formula & symmetry & system & theory & remark & net magnetic moment μ [μB/atom] & expt. \\
\hline
Fe6Co2MnNi & #99 & - & WC & - & 1.96 & - \\
1T-chromium disulfide & - & - & rev-vdW-DF2 & - & 0.69 & - \\
Ru3AlCo3 & R3m & -1.2% uniaxial strain along [0001] & r2SCAN & not the ground state & 1.18 & - \\
Sm2BiO2 & #139 & - & PBEsol & - & 2.05 & - \\
ε-Fe3Ge & - & ε = +2.4% along [0001], all other strain components zero & r²SCAN-L & - & 1.67 & unstrained Fe3Ge (Ni3Sn type, P63/mmc): saturation moment per atom = 1.43 μB \\
β-O & R-3m & -1% biaxial strain in the (0001) plane & TM & - & 1.00 & - \\
WCrPd6 & #25 & lattice fixed to that of WCrNi6 & r2SCAN & - & 0.00 & - \\
CePd2In & #225 & - & PBEsol & - & 0.08 & - \\
CoAg2Cu3 & #156 & - & MS-PBEl & - & 0.32 & - \\
Ni4Co2AuIn3 & #6 & -0.75% (001) biaxial strain & HSE06 & - & 0.62 & - \\
CoCu & #221 & at p = 10 GPa & WC & - & 0.72 & - \\
UCo2Si2 & #69 & - & r²SCAN-L & - & 0.13 & - \\
SnV2S5Te & #156 & (0001) in-plane biaxial strain of +1.5%, no out-of-plane cell relaxation & r²SCAN+D3(BJ) & - & 0.22 & - \\
CrPd6Au2 & C2/m & - & r2SCAN & - & 0.39 & - \\
IrPtCo6Si4 & #6 & -1% (001) biaxial strain & r2SCAN & - & 0.38 & - \\
BaRhSO6 & #149 & applied [0001]–[11-20] shear of +0.75% & N12 & - & 0.11 & - \\
ordered VWS3.5Te0.5 & #156 & lattice fixed to that of Nb2W2S7Te & revTPSS & - & 0.14 & - \\
V2CrIr9 & #123 & - & TASK & - & 0.18 & - \\
PuRu2Si2 & #69 & (001) in-plane biaxial strain of +3.6%, no out-of-plane cell relaxation & MVS & not the ground state & 0.00 & - \\
Ba2NiOsO6 & Fm-3m & - & r2SCAN & - & 0.40 & Ba2NiOsO6 (P-3m1): saturation moment per atom = 0.071 μB (powder, 5 K, SQUID isothermal magnetization) \\
Ba2EuSb2 & #164 & - & EV93 & - & 1.40 & - \\
Fe6CdSi & R-3m & - & PBEsol & - & 1.49 & - \\
CoNiF5 & #15 & - & PBE+U & - & 0.29 & - \\
Fe2Pt & #164 & at p = 5 GPa & optB86b-vdW & - & 1.99 & - \\
Fe5Co4Ni & #123 & - & r2SCAN & - & 2.27 & Fe5Co4Ni (alloy, Im-3m): saturation moment per atom = 2.126 μB (300 K, VSM saturation at room temperature) \\
Ca2FeN2 & #12 & - & MS0 & not the ground state & 0.40 & - \\
elemental iron & #225 & under uniaxial strain of +1.5% in the [111] direction & HSE06 & doubtful & 2.79 & unstrained Fe (Im-3m): saturation moment per atom = 2.22 μB (ground state) \\
Cu3Co & #71 & - & N12 & - & 0.30 & - \\
B2 cobalt monosilicide & - & - & r2SCAN & - & 0.46 & - \\
MnCo7 & #225 & -1% (001) biaxial strain & PBEsol & - & 1.43 & - \\
Co2PtFe4 & #107 & - & PBEsol & - & 1.99 & - \\
C14H16Cu2N8S4 & #2 & at p = 1.5 GPa & HSE06+D3(BJ) & - & 0.05 & - \\